{"compound": "SbAsO4", "space_group": "I41/a", "method": "LDA", "remark": "without LO-TO splitting", "highest-frequency Γ mode without LO–TO splitting [cm^-1]": 774}
{"compound": "β-Sn", "space_group": "I41/amd, tetragonal", "system": "-2.4% axial strain in the [100] direction", "experiment": "unstrained Sn (I41/amd): volume = 27.06 Å³/atom (298 K, diffraction)", "method": "r2SCAN", "cell volume per atom [Å³ per atom]": 27.4}